First-principles data

## Al4SbP3 (space group P-43m), uniaxial strain ∥ [001]: +2%, transverse dimensions constant
HSE06@PBE results
calculated smallest valence-to-conduction band gap at the same k-point: 1.220 eV

## Zr3GeO8 (space group I-42m)
LDA results
V/N: 10.6 A^3/atom
experiment: volume = 10.91 Å³/atom (diffraction)